DFT (PBEsol) gives copper gold rhenium oxide (CuAuRe$_2$O$_8$) [I$\bar{4}$] an enthalpy of formation of -1.09 eV atom⁻¹.

r2SCAN meta-GGA gives AuPb2Sn2 [Ccc2] (+1% biaxial strain in the (001) plane) a lattice parameter along the a axis of 6.813 Å, a cell parameter along the b axis of 12.22 Å, a unit-cell parameter c of 6.637 Å, a mass density of 10.21 g/cc, a mean NN distance of 2.933 Å and a shortest bond length from Au to its first coordination sphere of 2.879 Å.

PET-OMat-S (machine-learned potential) predicts that indium yttrium aluminum nitride (InYAl$_2$N$_4$) [Pm] has an average volume per atom of 13.4 Å³ per atom.

DFT (PBE) gives indium gallium phosphide (InGa$_5$P$_6$) [Cm] (+1.5% (001) biaxial strain) (remark: without LO-TO splitting) a highest phonon wavenumber at q = 0 (without LO–TO splitting) of 356 cm⁻¹.

BLYP gives scandium indium nitride (Sc$_6$InN$_7$) [R$\bar{3}$m] (external pressure of 6 GPa) an electron band mass of 0.33 m₀.

PBE+U predicts that MnFe2V2O8 [Cmce] has a magnetization M of 0.23 μB/atom.

MACE-MPA-0+D3(BJ) (machine-learned potential) predicts that yttrium scandium gallium nitride (YScGaN$_3$) [Imm2] has an enthalpy of formation of -1.27 eV atom⁻¹.

PBE+D3(BJ) predicts that CdPtBr6 [R-3m] has an average volume per atom of 34.2 Å³ per atom.

rev-vdW-DF2 gives tin zinc oxide (Sn$_2$ZnO$_3$) [Cmme] an average volume per atom of 18.1 Å³ per atom.

DFT (PBEsol) predicts that sodium bismuth disulfide (NaBiS$_2$) [R$\bar{3}$m] (-0.8% (0001) biaxial strain) (remark: without LO-TO splitting) has a highest phonon wavenumber at q = 0 (without LO–TO splitting) of 257 cm⁻¹.

Measurements on SiC (P63mc) find a volume of 10.34 Å³/atom (8-layer polytype, diffraction). non-SCC DFTB (tight binding) predicts that 8H-carborundum (initially P63mc) has an average volume per atom of 10.5 Å³ per atom.

PBE+D3 predicts that enargite-type copper(I) tetrathiophosphate has a theoretical VBM–CBM gap of 1.09 eV.

Experiment gives unstrained Cu2SnS3 (cubic, F-43m) a density of 4.68 g/cm³ (directly measured). r2SCAN meta-GGA predicts that dicopper tin trisulfide (Cu$_2$SnS$_3$) [Cm] (+1% uniaxial strain parallel to [100]) has a lattice parameter along the a axis of 6.730 Å, a cell parameter along the b axis of 11.48 Å, a unit-cell parameter c of 6.644 Å, a mass density of 4.703 g/cc, a mean NN distance of 2.307 Å and a shortest bond length from S to its first coordination sphere of 2.247 Å.

Experimentally, unstrained BeO (P63mc) has a band gap of 10.59 eV (ground-state structure, not zinc-blende; at Γ). DFT (PBE) gives wurtzite BeO [P63mc] (+1% biaxial strain in the (0001) plane, other dimensions held) a theoretical E$_g$ (direct) of 7.400 eV.

DFT-LDA predicts that Br3 Mg2 Pb1 Sb1 [P4/mmm] (external pressure of 1 GPa) has a (V − V$_0$)/V$_0$ of -2.316 %.

Experimentally, unstrained InP (cubic (-43m), F-43m) has a band gap of 1.35 eV. HSE06@PBE predicts that cubic indium monophosphide [F$\bar{4}$3m] (+1% (001) biaxial strain) has a theoretical VBM–CBM gap of 0.93 eV.

DFT (PBE) predicts that La4 N2 S3 [Pnnm] has an average volume per atom of 24.0 Å³ per atom.

WC predicts that a 2D form of nickel(IV) oxide (NiO$_2$) (in-plane strain: +1.5%, biaxial) has a conduction band minimum below the vacuum level of 6.91 eV.

DFT (PBEsol) predicts that barium molybdenum selenide (BaMoSe$_4$) [I4$_1$/a] has an electron band mass of 1.12 m₀.

r2SCAN meta-GGA predicts that BaZrSe3 [Pnma] has an elastic Debye temperature θ$_D$ of 237.4 K.

PBE+D3(BJ) gives zirconium titanium tin sulfide (ZrTiSn$_2$S$_8$) [P2/m] a density of states within about 0.4 eV of the Fermi energy of 0.158 states/eV per atom.

AM05 predicts that fluorite-type PtSn$_2$ [Fm$\bar{3}$m] has a density of states within about 0.2 eV of the Fermi energy of 0.332 states/eV per atom, a Fermi-surface average of v$_F$ of 9.074 10⁵ m/s, a Hill shear modulus of 28.07 GPa, a VRH-averaged elastic modulus E of 77.41 GPa, an elastic tensor component C$_{11}$ of 151.8 GPa and an elastic tensor component C$_{12}$ of 84.09 GPa.

SevenNet-0 (machine-learned potential) gives gallium aluminum nitride (GaAl$_2$N$_3$) [P3m1] (+2% uniaxial strain parallel to [0001]) an energy relative to the unstrained structure of 4.729 meV per atom and a uniaxial tensile stress (negative in compression) of 6.890 GPa.

r2SCAN meta-GGA gives Cl1 Mn2 P1 [P4mm] a largest local spin magnetic moment μ$_{spin}$ of 3.891 μ_B.

Experiment gives Ga0.75Al0.25As (alloy, F-43m) a band gap of 1.81 eV (film, 300 K, direct, reflectivity). PBE0 gives Ga3AlAs4 [P3m1] (+1.2% uniaxial strain along [0001]) a theoretical E$_g$ (direct) of 1.961 eV.

MACE-MPA-0 (machine-learned potential) gives titanium platinum silicide (Ti$_3$PtSi$_4$) [Pm] a bulk modulus of 131 GPa.

r2SCAN meta-GGA predicts that iridium monosilicide (IrSi) [Pm$\bar{3}$m] has a density of states within about 0.2 eV of the Fermi energy of 1.093 states/eV per atom.

Experiment gives Mn3Sn (P63/mmc) a volume of 15.77 Å³/atom (diffraction). DFT (PBE) predicts that Mn$_3$Sn intermetallic [P6$_3$/mmc] (FM state) has an average volume per atom of 13.9 Å³ per atom.

DFT-LDA predicts that Ge3 N8 Sn3 [Pm] has an electron band mass of 0.19 m₀.

DFT (PBEsol) predicts that Al2 As3 Ga2 P1 [P$\bar{4}$m2] has an enthalpy of formation of -0.40 eV atom⁻¹.

DFT (PBEsol) predicts that scandium aluminum nitride (Sc$_5$Al$_2$N$_7$) [C2/m] has an enthalpy of formation of -1.79 eV atom⁻¹.

DFT-LDA gives titanium lanthanum boride (Ti$_3$LaB) [Pm$\bar{3}$m] (constrained to the Sc$_3$LaB lattice) a density of states within about 0.2 eV of the Fermi energy of 2.165 states/eV per atom.